DFT results

MgCdHgS3 (space group C222_1) by PET-OMat-S (machine-learned potential) -> volume 25.3 Å³ per atom
θ-Al2O3 (space group C2/m), uniaxially strained by +3.6% along [100] by rigid-ion Morse (force field) -> volume 9.0 Å³ per atom; vs measured: unstrained Al2O3 (C2/m): volume = 9.37 Å³/atom (diffraction)
AgCuS (space group Pnma) by MACE-MPA-0 (machine-learned potential) (remark: doubtful: it relaxed to a cell whose proportions differ from the given one's by over 8%) -> volume 19.6 Å³ per atom; vs measured: AgCuS (Pmc21): volume = 17.58 Å³/atom (13 K, diffraction)
Ag4Au4Al (space group Cm), +1% biaxial strain in the (001) plane by PET-MAD-S 1.6 (machine-learned potential) -> volume 17.4 Å³ per atom
Mo3Sb (space group Pm-3n), +3% biaxial strain parallel to (001) by r2SCAN -> volume 17.2 Å³ per atom
naphthalene (C10H8), under 1 GPa by r2SCAN+D3(BJ) -> volume 8.5 Å³ per atom; vs measured: C10H8 (P21/c) at ambient pressure: volume = 9.50 Å³/atom (80 K, diffraction)
vacancy-ordered double perovskite Rb2PtCl6 (space group Fm-3m), -0.5% biaxial strain in the (001) plane by PBEsol -> volume 26.8 Å³ per atom; vs measured: unstrained Rb2PtCl6 (Fm-3m): volume = 26.82 Å³/atom (diffraction)
BaMg2Au2 (space group I4/mmm) by SCAN -> volume 24.6 Å³ per atom